A two-dimensional crystal of InGaSe₂ (+2% uniaxial strain along the shortest lattice vector) was studied in revPBE, where its computed band gap equals 1.19 eV.
Within PBE, Sr₂TiSnO₆ in P4/mmm (remark: doubtful) is found to have a computed band gap of 1.91 eV.
Within HSE06, InGaAs₂ in P3m1 is found to have a computed band gap of 0.19 eV. In the lab, Ga0.5In0.5As (alloy, F-43m) shows a band gap of 0.81 eV.
Within GW (G0W0@PBE), hexagonal lithium iodide (under biaxial strain of -1.2% in the (0001) plane) is found to have a computed band gap of 6.46 eV. Experimentally, LiI (P63mc) has an optical gap of 6.12 eV (film, exciton spectrum).
Fe₇W in Im3̄m (under +2.25% shear between [110] and [001]) was studied in LDA, where its computed band gap equals 0.00 eV.
Within LAK, IrAg₂CuAl₂ in P4̄m2 is found to have a computed band gap of 0.00 eV.
Within PBEsol, In₂Al₃P₂As₃ in R3m (under biaxial strain of -1.5% in the (112̄0) plane) is found to have a computed band gap of 0.74 eV.
epsilon-tantalum nitride in P6̄2m was studied in rev-vdW-DF2, where its computed band gap equals 0.00 eV. Experiment gives it a band gap of 0 eV (ε, hexagonal, a metal, no gap).
CdZnTe₂ in R3m was studied in HSE06@PBE, where its computed band gap equals 1.52 eV.
cubic potassium antimonide in Fm3̄m was studied in HSE06, where its computed band gap equals 1.48 eV. In experiments on it, the band gap is 1.4 eV (cubic, p-type).
Within HSE06, B₂Te₅ in I4/m is found to have a computed band gap of 1.12 eV.
Within r2SCAN, titanium dioxide in P3₂21 (uniaxial strain ε = +1.6% along [11̄00]) is found to have a computed band gap of 3.85 eV. Experiment gives unstrained TiO2 (phase not stated) a band gap of 3.2 eV.
Within r2SCAN, ScAlN₂ in P3m1 is found to have a computed band gap of 3.56 eV.
Within LDA, YSc₂InN₄ in I4̄m2 (uniaxial strain ε = -1.6% along [110]) is found to have a computed band gap of 0.56 eV.
Within LDA, BeMnAsCl in Cm is found to have a computed band gap of 0.00 eV.
hexagonal close-packed zirconium ([112̄0] axis strained by +2%, remaining dimensions unchanged) was studied in r2SCAN, where its computed band gap equals 0.00 eV. As measured, unstrained Zr (P63/mmc) has a band gap of 0 eV (a metal, no gap).
Within HSE03, Ag₃CuI₄ in P4̄3m (under biaxial strain of +2.4% in the (110) plane) is found to have a computed band gap of 2.15 eV.
Cs2CuSbF6 in P4/mmm was studied in PBE0, where its computed band gap equals 2.31 eV.
A two-dimensional crystal of Hf₃ZrSe₇Te (both in-plane lattice constants changed by +2.4%) was studied in PBE, where its computed band gap equals 0.28 eV.
lithium arsenide in Fm3̄m was studied in GW (G0W0@PBE), where its computed band gap equals 1.86 eV.
In5AlN6 in Cm (+2.25% uniaxial strain along [100], other dimensions held) was studied in LDA, where its computed band gap equals 0.23 eV.
InB₇N₈ in Cmm2 was studied in SCAN, where its computed band gap equals 2.79 eV.
Pb₂OTe in R3̄m was studied in r2SCAN (remark: doubtful: so small a gap may close between the k-points), where its computed band gap equals 0.06 eV.
Be₃Zn₃S₄Se₂ in Cm was studied in HSE06@PBE, where its computed band gap equals 3.95 eV.
Within r2SCAN+rVV10, ScSbSe₂Te in R3m (uniaxial strain ε = +2.25% along [11̄00]) is found to have a computed band gap of 0.79 eV.
Ni20B6Sn3 in Fm-3m (-3% uniaxial strain along [111]) was studied in PBEsol, where its computed band gap equals 0.00 eV.
Within SCAN, alpha-NaOH in Cmcm is found to have a computed band gap of 3.37 eV.
B2 cesium bromide (at p = 3 GPa) was studied in HSE06@PBE, where its computed band gap equals 5.85 eV. Experimentally, CsBr (Pm-3m) at ambient pressure has a band gap of 7.3 eV.
InGaTe2 in P-6m2 (-0.8% biaxial strain in the (0001) plane) was studied in r2SCANh, where its computed band gap equals 0.86 eV.
Within MS2, Te₂MoO₉ in P4/mmm is found to have a computed band gap of 0.00 eV.
Within GW (G0W0@PBE), rock-salt rubidium chloride (under biaxial strain of +1.5% in the (001) plane) is found to have a computed band gap of 7.67 eV. When unstrained RbCl (Fm-3m) is measured, the band gap is 8.5 eV.
Within HSEsol, cubic perovskite barium stannate is found to have a computed band gap of 1.98 eV. Experiment gives it a band gap of 3.0 eV.